First-principles data

2H-LiTaSe2 (P63/mmc, No. 194) by r2SCAN -> volume per atom 18.0 Å^3/atom
tetragonal TlBa2TaO6 (I4/m, No. 87) by r2SCAN+rVV10 -> magnetization M 0.00 μ_B/atom
L10 iron platinum by PBE -> largest atom-resolved magnetic moment 2.98 μ_B, net magnetization 1.37 T, modulus of the electron spin polarization P(E_F) 40 %, energetic preference for ferromagnetism over the lowest-lying alternative ordering 1 meV per magnetic atom [experimental value: ordered moment = 2.8 μB (for Fe, by neutron diffraction, on a bulk sample), net moment = 1.7 μB/atom]
KBiO2 (R-3m) by r2SCAN+rVV10 -> ρ 6.78 g/cc, cohesive energy 3.72 eV per atom
cubic Sr2AlUO6 (Fm-3m, No. 225) by r2SCAN+U -> volume per atom 13.2 Å^3/atom
trigonal Mg2CdP2 (P-3m1, No. 164) by HSE06, on r2SCAN+rVV10's cells -> HSE06 bandgap shift for an in-plane strain of +1% -20 meV
tetragonal Sr2ScOsO6 (I4/m, No. 87) by PBE -> volume per atom 13.0 Å^3/atom
Ca2InN (Cmcm) by r2SCAN -> volume per atom 22.0 Å^3/atom [experimental value: volume = 22.16 Å³/atom (diffraction)]
orthorhombic SrCuScSe3 (Cmcm, No. 63) by r2SCAN+rVV10 -> formation energy from the elements -1.71 eV per atom
CaBrCl (F-43m) by PBE -> volume per atom 34.9 Å^3/atom
cubic TiNbOs2 (Fm-3m, No. 225) by PBE -> ρ 13.94 g/cc, energy above the lowest-energy combination of other phases 45 meV atom⁻¹, cohesive energy 7.69 eV per atom, total DOS at the Fermi energy 0.83 per eV per atom
hexagonal Sc3Ni2Al3Ge (P-6, No. 174) by r2SCAN -> ρ 4.59 g/cc, energy above the lowest-energy combination of other phases 3 meV atom⁻¹, cohesive energy 4.75 eV per atom, total DOS at the Fermi energy 0.42 per eV per atom